{"compound": "Zr3TiN2", "space_group": "Amm2", "system": "(010) surface, 11.5 Å film", "method": "DFT (PBE)", "E_vac − EF [eV]": 3.35}
{"compound": "Mo2SSe2Te", "space_group": "P3m1", "system": "P substituting for Te, 1 in 4", "method": "PBE+D3(BJ)", "length of lattice vector a [Å]": 3.284, "cell length c [Å]": 12.59, "mean distance between the dopant and its 3 nearest neighbours [Å]": 2.450, "per-atom volume change ΔV/V0 [%]": -2.072}
{"compound": "zinc silicon nitride (ZnSiN₂)", "space_group": "R3m, No. 160", "system": "(112̄0) face, d_slab = 6.1 Å", "method": "optB88-vdW", "VBM depth below vacuum [eV]": 5.75}
{"compound": "Si3GeC2", "space_group": "Cm", "method": "DFT (PBE)", "remark": "doubtful: it includes the strain energy of another functional's geometry", "SiGe–SiC mixing energy (Imm2 endmembers as reference) [meV/atom]": 76.01}
{"compound": "TiTaRu2", "space_group": "P4/mmm", "method": "PET-MAD-S 1.6 (machine-learned potential)", "compression modulus [GPa]": 161}
{"compound": "Nb₃Au₂", "system": "(001) thin film, thickness of about 8 Å, with substitution of the outermost Au by Zn", "method": "DFT (PBE)", "DOS within ~0.2 eV of EF [states/eV per atom]": 1.003}
{"compound": "Li₂CSe₃", "space_group": "P6₃/mcm, No. 193", "system": "neutral Se vacancy, supercell size: 36 atoms", "method": "DFT (r2SCAN)", "DOS within ~0.4 eV of EF [states/eV per atom]": 0.104}
{"compound": "Cu4Zn2HfTiSe8", "space_group": "C2", "method": "DFT (PBEsol)", "heat of formation [eV atom⁻¹]": -0.56}
{"compound": "ordered W₀.₅Mo₀.₅O₃", "space_group": "Pm, No. 6", "method": "rVV10", "volume per atom [Å³/atom]": 12.9}
{"compound": "ordered PbS₀.₈Se₀.₂", "space_group": "C2/m, No. 12", "system": "(100) face, d_slab = 6.2 Å", "method": "DFT (PBE)", "computed minimum direct band gap [eV]": 0.803}
{"compound": "Mn3FeTe4", "space_group": "P-3m1", "system": "(10-10) surface, 7.1 Å film", "method": "DFT (PBEsol)", "magnetic moment per atom [μB per atom]": 1.59}
{"compound": "CuYOS", "space_group": "R3m, No. 160", "method": "DFT (r2SCAN)", "remark": "doubtful: it includes the strain energy of another functional's geometry", "heat of formation [eV atom⁻¹]": -2.11}
{"compound": "KPt₂S₃", "space_group": "R3̄m, No. 166", "lab value": "a = 7.01, c = 19.14 Å (diffraction)", "method": "DFT (r2SCAN)", "length of lattice vector a [Å]": 7.091, "cell length c [Å]": 19.18}
{"compound": "MgGeP2", "space_group": "Pna21", "system": "(010) surface, 4.1 Å film", "method": "DFT (r2SCAN)", "mean nearest-neighbour distance [Å]": 2.279, "distance between the top and bottom atomic planes of the slab [Å]": 2.878, "min. internuclear distance [Å]": 2.189}
{"compound": "AgCuO₂", "space_group": "C2/m, No. 12", "system": "(010) face, d_slab = 4.2 Å", "method": "DFT (LDA)", "E_vac − EF [eV]": 5.62}
{"compound": "MoPt₂", "space_group": "Immm, No. 71", "method": "DFT (PBE)", "DOS within ~0.2 eV of EF [states/eV per atom]": 0.648, "mean magnitude of the group velocity on the Fermi surface [10⁵ m/s]": 5.051}
{"compound": "BiSbSeTe₂", "system": "two-dimensional (2D) nanosheet", "method": "DFT (r2SCAN)", "EA [eV]": 4.44}
{"compound": "LaNi₂Si", "space_group": "R3̄m, No. 166", "system": "(112̄0) face, d_slab = 8.0 Å", "method": "DFT (PBE)", "E_vac − EF [eV]": 3.66}
{"compound": "InAlMgO₄", "space_group": "R3m, No. 160", "method": "DFT (r2SCAN)", "conduction-band effective mass [m₀]": 0.33}
{"compound": "BiInI₂Br₄", "space_group": "P1, No. 1", "system": "two-dimensional (2D) nanosheet, N = 2 layers", "method": "DFT (r2SCAN)", "VBM depth below vacuum [eV]": 6.97}
{"compound": "Zr₂Pt₂Si₃Ge", "space_group": "Pm, No. 6", "method": "DFT (PBE)", "heat of formation [eV atom⁻¹]": -0.66}
{"compound": "indium bismuthide (InBi)", "system": "(100) thin film, thickness t ≈ 12 Å", "method": "DFT (PBE)", "E_vac − EF [eV]": 4.02}
{"compound": "Al₂GaBNP₃", "space_group": "Amm2, No. 38", "system": "neutral interstitial B, 32-atom cell, μi = μi(pure element)", "method": "DFT (PBEsol)", "ΔEf [eV]": 2.28}
{"compound": "ordered W₀.₅Mo₀.₅Si₂", "space_group": "C2/m, No. 12", "system": "(100) face, d_slab = 3.9 Å", "method": "DFT (PBE)", "DOS within ~0.2 eV of EF [states/eV per atom]": 1.128}
{"compound": "Ta₂WN₃", "space_group": "R32, No. 155", "method": "DFT (PBEsol)", "heat of formation [eV atom⁻¹]": -1.02}
{"compound": "TaNbVN₃", "space_group": "P3m1, No. 156", "system": "neutral Ta-on-vanadium antisite, supercell size: 24 atoms", "method": "DFT (PBE)", "average outward relaxation of the first-neighbor shell around the defect [Å]": 0.031, "maximum atomic displacement in the host lattice [Å]": 0.037}
{"compound": "SnGe₂Si₃N₈", "space_group": "C2/m, No. 12", "system": "In-for-Ge substitution, 12.5% In substitution", "method": "HSEsol", "remark": "doubtful: the moment doesn't fit the electron count, so bands are partly filled on this k-mesh", "computed maximum bandgap in the neighbourhood of the Fermi energy [eV]": 2.101, "computed HOMO-LUMO gap [eV]": 0.000, "net magnetic moment of the simulation cell (spin only) [μ_B]": 0.750, "max. atomic spin moment ms [μ_B]": 0.117}
{"compound": "ilmenite-type nickel titanate", "system": "Al-for-Ni substitution, substitution level 1/8", "method": "AM05", "remark": "doubtful: it includes the strain energy of another functional's geometry", "substitutional energy [eV]": -5.27}
{"compound": "NbW₂Mo₃C₆", "space_group": "P3m1, No. 156", "method": "DFT (LDA)", "DOS within ~0.4 eV of EF [states/eV per atom]": 0.291}
{"compound": "zinc-blende tantalum carbide", "system": "(110) face, d_slab = 8.5 Å", "lab value": "TaC (phase not stated): mean surface energy 1.29 J/m² (1373 K)", "method": "DFT (r2SCAN)", "surface formation energy [J/m²]": 2.38}
{"compound": "ZrTi₂FeNi₂", "space_group": "P2₁/m, No. 11", "method": "DFT (PBE)", "DOS within ~0.4 eV of EF [states/eV per atom]": 0.738}
{"compound": "ordered TiSi₀.₅Ge₀.₅", "space_group": "C2/m, No. 12", "system": "(100) face, d_slab = 11.1 Å", "method": "WC", "remark": "doubtful: it includes the strain energy of another functional's geometry", "surface formation energy [J/m²]": 1.23}